Sn₃SSeTe [Cm, no. 8] was studied in GGA-PBEsol, where its ρ_calc equals 6.124 g/cm^3, its average nearest-neighbor distance equals 2.915 Å, its a-axis lattice constant equals 7.355 Å, its b equals 4.248 Å, its cell length c equals 10.32 Å and its β (conventional cell) equals 90.05 °.
ordered Hf₀.₅Ti₀.₅VSeTe₃ [P1, no. 1] was studied in HISS, where its largest on-site spin moment equals 1.944 μB.
Within DFT-LDA, WHfAg₂O₆ [R3, no. 146] (remark: doubtful: it includes the strain energy of another functional's geometry) is found to have an enthalpy of formation of -2.10 eV atom⁻¹.
Within SevenNet-l3i5+D3(BJ) (machine-learned potential), ZrSn3SSe7 [P3m1] is found to have a volume of 25.4 Å³ per atom.
SiCl₂F₃I [Cmce, no. 64] (at 0.5 GPa) was studied in r2SCANh, where its theoretical direct gap Eg,dir equals 3.224 eV.
In3Ga3PAs5 [R3] (-0.5% uniaxial strain along [0001]) was studied in HSE, where its theoretical energy gap equals 0.53 eV.
Cr2WCo5 [Cmmm] was studied in SOGGA, where its density of states within about 0.2 eV of the Fermi energy equals 1.225 states/eV per atom, its DOS spin polarization near EF equals 1.50 % and its largest on-site spin moment equals 0.195 μB.
In₂TlRbCl₄ [P2/m, no. 10] was studied in HSE12 (remark: doubtful), where its reciprocal of the direction-averaged inverse hole effective mass equals 0.384 m_0.
Mn₂CaO₅ [Pmmn, no. 59] (+1% uniaxial strain parallel to [001]) was studied in HSE, where its theoretical direct gap Eg,dir equals 1.991 eV and its largest on-site spin moment equals 2.832 μB.
Within MACE-MPA-0 (machine-learned potential), TaO [I-4m2] is found to have a volume of 12.8 Å³ per atom. Measurements on TaO (Fm-3m) find a volume of 10.50 Å³/atom (diffraction).
ordered In₀.₆Ga₀.₄Sb₀.₂As₀.₈ [Cm, no. 8] was studied in r²SCAN, where its ρ_calc equals 5.512 g/cm^3, its average nearest-neighbor distance equals 2.541 Å, its a-axis lattice constant equals 14.15 Å, its b equals 4.250 Å, its cell length c equals 10.43 Å and its β (conventional cell) equals 119.6 °.
Mo₂W₅Nb [P4/mmm, no. 123] was studied in r²SCAN, where its density of states within about 0.4 eV of the Fermi energy equals 0.416 states/eV per atom and its energy per atom referenced to the I4/mmm atomic arrangement equals 0.815 meV atom⁻¹.
Tl₂TeO₄ [I4/mmm, no. 139] was studied in r²SCAN, where its electron band mass equals 0.81 m_0.
Within PET-OMat-S (machine-learned potential), V₅Ti [P-3m1, no. 164] is found to have a C11 of 161.4 GPa, a C12 of 145.9 GPa, a C13 of 135.0 GPa, a C33 of 175.7 GPa and a C44 of 32.04 GPa.
Within r²SCAN, B5PAs2Sb2 [I-4m2] is found to have a theoretical direct gap Eg,dir of 0.687 eV.
Within HSE, Al₅Ag₂ [C2/m, no. 12] is found to have a density of states within about 0.2 eV of the Fermi energy of 0.289 states/eV per atom.